Simulation summary

formula  symmetry  case  functional  remark  result  measured
CdZn  P-6m2  (11-20) surface, 5.8 Å film  revPBE  -  calculated bandgap energy 0.00 eV  -
rock-salt germanium monotelluride(100) surface  -  12.0 Å film  DFT (PBEsol)  doubtful: the cells may differ in a second way, such as a distortion that only some of them made, so their differences needn't come from the stated change  surface energy per unit area 0.22 J m-2  -
HfGeZr2S8  P-42m  neutral Zr vacancy, 24-atom cell, from the pure elements  revPBE  doubtful: it includes the strain energy of another functional's geometry  ΔE$_f$ 7.20 eV  -
ilmenite-type calcium tin oxide  -  -  DFT (PBE)  -  average volume per atom 13.9 Å^3/atom  volume 13.29 Å³/atom (diffraction)
ordered GeS$_{0.5}$Se$_{0.5}$  Pmc2$_1$  2D sheet, 2 layers  rev-vdW-DF2  doubtful  electron effective mass m* 1.70 m0  -
ordered Sn$_{0.4}$Ge$_{0.6}$  Cm  -  DFT (PBEsol)  -  lattice parameter along the a axis 14.13 angstrom; b 4.264 angstrom; lattice parameter c 10.42 angstrom; lattice parameter β (conventional cell) 119.3 deg  -
niobium(IV) carbide (NbC)  P6$_3$/mmc  -  WC  -  DOS within ~0.4 eV of E$_F$ 0.469 states/eV per atom  -
ordered InSe$_{0.5}$S$_{0.5}$  -  2D sheet  DFT (PBEsol)  doubtful  ionization potential (IP) 6.30 eV  -
Mo1 N3 Nb2  P-6m2  V$_{\mathrm{N}}^{×}$ (next to 3 Mo and 3 Nb), 24-atom cell, from the pure elements  DFT (PBEsol)  -  ΔE$_f$ 2.71 eV  -
wurtzite ZnO  P63mc  (10-10) surface, 8.4 Å film  PBE+D3(BJ)+U  doubtful: it includes the strain energy of another functional's geometry  surface energy per unit area 1.22 J m-2  -
RuC2  Pmmn  neutral Ru vacancy, 24-atom cell, Ru-rich  DFT (r2SCAN)  -  ΔE$_f$ 0.40 eV  -
bcc Fe  Im-3m  (111) surface, 4.8 Å film  DFT (PBEsol)  -  magnetization M 2.67 μB per atom  -
antifluorite dimagnesium germanide  Fm-3m  -  HSE06@PBE  -  calculated bandgap energy 0.53 eV  band gap 0.54 eV (antifluorite, 298 K)
lithium metahafnate (Li$_2$HfO$_3$)  C2/m  Nb$_{\mathrm{Hf}}$, 25% Nb  DFT (PBE)  doubtful  cell spin magnetic moment 0.965 Bohr magnetons; maximum atom-resolved spin moment 0.518 Bohr magnetons  -
MnZn  Pm-3m  (110) surface, 12.5 Å film  DFT (PBEsol)  -  workfunction 4.76 eV  -
Ag1 Al3 Cu2  C2  -  DFT (PBEsol)  -  average volume per atom 14.2 Å^3/atom  -
vanadium(IV) selenide (VSe$_2$)  -  Nb$_{\mathrm{V}}$ in a sheet, under +1.5% of biaxial strain in its plane, 25% Nb  DFT (PBEsol)  not the ground state; doubtful  cell spin magnetic moment 1.232 Bohr magnetons; maximum atom-resolved spin moment 0.408 Bohr magnetons  -
L12 Au3Ag  Pm-3m  neutral Au-on-Ag antisite, 32-atom cell, Ag-rich  DFT (LDA)  doubtful: it includes the strain energy of another functional's geometry  ΔE$_f$ 0.16 eV  -
TiCoCuAl  P4mm  (110) surface, 4.0 Å film  RPBE  -  surface energy per unit area 1.65 J m-2  -
ordered Mg$_{0.5}$Zn$_{0.5}$Se(11-20) surface  P3m1  6.1 Å film  DFT (LDA)  doubtful: it includes the strain energy of another functional's geometry  surface energy per unit area 0.51 J m-2  -
M'-yttrium orthotantalate  P2/c  V$_{\mathrm{Y}}^{×}$, 24-atom cell, from the pure elements  optB88-vdW  doubtful: it includes the strain energy of another functional's geometry  ΔE$_f$ 15.28 eV  -
wurtzite AlAs  P63mc  (10-10) surface, 17.4 Å film  HSE03  -  calculated minimum vertical band gap 2.184 eV  bulk AlAs (F-43m): smallest direct gap 3.13 eV (Gamma-Gamma)
ordered AlTa$_{0.5}$Nb$_{0.5}$O$_4$  Cm  -  DFT (r2SCAN)  -  electron effective mass m* 2.79 m0  -
cubic lanthanum(III) oxide  -  Lu$_{\mathrm{La}}$ (site 2 of 2), 1 in 16  AM05  doubtful: it includes the strain energy of another functional's geometry  substitution energy 0.05 eV  -